Computed values

| Compound | Symmetry | Method | Remark | Formation energy [eV per atom] | measured |
|---|---|---|---|---|---|
| MnPdCoNi5 | Amm2 | GGA-PBEsol | - | 0.02 | - |
| Pt4Cu3Al3 | P3m1 | r²SCAN | - | -0.58 | - |
| Co2NiCu2 | I4mm | r²SCAN | doubtful: it includes the strain energy of another functional's geometry | 0.10 | - |
| Pt5Ni4 | C2/m | vdW-DF | doubtful: it includes the strain energy of another functional's geometry | -0.03 | - |
| Hf2Nb2Se3STe4 | P1 | LDA | doubtful: it includes the strain energy of another functional's geometry | -0.90 | - |
| HgAl2SnO6 | R-3 | LDA | doubtful: it includes the strain energy of another functional's geometry | -2.27 | - |
| Hf2NbCN2 | I4mm | PET-OMat-S (machine-learned potential) | - | -1.31 | - |
| MoWPd2Pt2 | Pmm2 | mBEEF | doubtful: it includes the strain energy of another functional's geometry | -0.28 | - |
| CaSn2Te3 | P-3m1 | SOGGA | doubtful: it includes the strain energy of another functional's geometry | -0.68 | - |
| Ba3CaZn2N2Sb2 | Pm | MACE-MPA-0 (machine-learned potential) | - | -0.72 | - |
| Ag3AuSe2 | I4132 | optB86b-vdW | doubtful: it includes the strain energy of another functional's geometry | -0.05 | formation enthalpy -77.17 kJ/mol, or -0.1333 eV/atom (powder, 298.15 K, EMF of solid-state galvanic cells) |
| CaMg5La4 | P4/mmm | r²SCAN | - | -0.11 | - |
| HfZrSi4 | P-1 | WC | doubtful: it includes the strain energy of another functional's geometry | -0.68 | - |
| Cu2ZnO3 | Pmmn | GGA-PBEsol | - | -0.81 | - |
| Si2GeSn | P2/m | PET-OMat-S (machine-learned potential) | - | 0.14 | - |
| Co2Cu2In2BiSb | Pm | HSE | - | 0.24 | - |
| Na4In3RhSe8 | R-3m | r²SCAN | - | -0.95 | - |
| SrCa2Ga9 | R-3m | WC | doubtful: it includes the strain energy of another functional's geometry | -0.38 | - |
| TiPdZn2 | F-43m | r2SCAN+SOC | - | -0.42 | - |
| Sr8SiGe3O16 | P1 | GGA-PBEsol | - | -2.72 | - |
| KIrS2 | R3m | GGA-PBEsol | - | -0.77 | - |
| BaZn2Al2Ga3 | Cm | SOGGA11 | doubtful: it includes the strain energy of another functional's geometry | -0.22 | - |
| Au4Ag2Li2Cd | C2/m | PET-OMAD-S (machine-learned potential) | - | -0.28 | - |
| Ca3AuSn3Ge2 | P-62m | HSE | doubtful: it includes the strain energy of another functional's geometry | -0.52 | - |
| HfPd2Au6 | C2/m | r2SCAN+SOC | doubtful: it includes the strain energy of another functional's geometry | -0.35 | - |
| InAlAsSb | Pmn21 | rSCAN | doubtful: it includes the strain energy of another functional's geometry | -0.35 | - |
| Pd3RhNi4As2P2 | I4mm | PET-OMat-S (machine-learned potential) | - | -0.43 | - |
| MnFe3Ni3 | R3m | PET-OMat-S (machine-learned potential) | - | 0.03 | - |
| Y3Sc7 | C2/m | HSE | doubtful: it includes the strain energy of another functional's geometry | 0.10 | - |
| GaAl3Sb2As2 | Amm2 | HSE | - | -0.39 | - |
| Y2Cr2CSi2 | C2/m | r²SCAN | - | -0.56 | - |
| VSn4Se10 | C2/m | rVV10 | - | -0.33 | - |